Compound & Space group & System & Method & Remark & Volume [Å³ per atom] & experiment \\
\hline
tetragonal ordered Ba$_{0.5}$Sr$_{0.5}$Ti$_{0.5}$Hf$_{0.5}$O$_3$ & I$\bar{4}$ & -1% equibiaxial strain in (110) & PET-MAD-S 1.6 (machine-learned potential) & - & 13.1 & - \\
orthorhombic TiV$_2$Si$_6$ & C222 & - & DFT (LDA) & - & 12.7 & - \\
zinc-blende CdS & - & +1.5% equibiaxial strain in (111) & Stillinger-Weber (force field) & - & 25.4 & unstrained CdS (F-43m): volume = 24.81 Å³/atom (diffraction) \\
PbHgS2 & R-3m & - & DFT-PBE & - & 24.2 & - \\
cubic K$_2$TaCl$_6$ & Fm$\bar{3}$m & at 1 GPa & PET-OMAD-S (machine-learned potential) & - & 24.7 & K2TaCl6 (Fm-3m) at ambient pressure: volume = 27.72 Å³/atom (293 K, diffraction) \\
orthorhombic BaPbZr$_2$O$_6$ & Amm2 & +1.2% equibiaxial strain in (001) & PET-OMat-S (machine-learned potential) & - & 15.3 & - \\
tetragonal Th$_2$SbO$_2$I & P4mm & - & DFT (r2SCAN) & doubtful: it relaxed to a cell whose proportions differ from the given one's by over 8% & 24.9 & - \\
C14 Laves phase TiFe2 & P63/mmc & +2.4% uniaxial strain along [0001] & EAM (force field) & - & 13.4 & unstrained TiFe2 (P63/mmc): volume = 13.00 Å³/atom (diffraction) \\
rhombohedral ordered CdS$_{0.5}$Se$_{0.5}$ & R3m & -1% equibiaxial strain in (0001) & Stillinger-Weber (force field) & - & 25.8 & - \\
CsLiAu2Cl6 & I-4m2 & at 3 GPa & DFT-PBEsol & - & 24.8 & - \\
hexagonal HfCl$_3$ & P6$_3$/mcm & at 2 GPa & DFT (LDA) & - & 21.6 & - \\
rhombohedral ordered Ge$_{0.25}$Si$_{0.75}$O$_2$ & R3m & - & MACE-MPA-0 (machine-learned potential) & - & 18.2 & - \\
orthorhombic SrAl$_2$ZrO$_6$ & Imm2 & at 6 GPa & rigid-ion Morse (force field) & - & 10.2 & - \\
trigonal In$_6$P$_3$As$_2$Sb & P3m1 & -0.5% equibiaxial strain in (0001) & DFT-PBEsol & - & 27.6 & - \\
CaHg2Sb2 & I4/mmm & at 4 GPa & DFT-PBEsol & doubtful & 25.4 & - \\
tetragonal Mn$_2$FeNi & P4/mmm & +0.5% equibiaxial strain in (100) & MEAM (force field) & - & 12.0 & - \\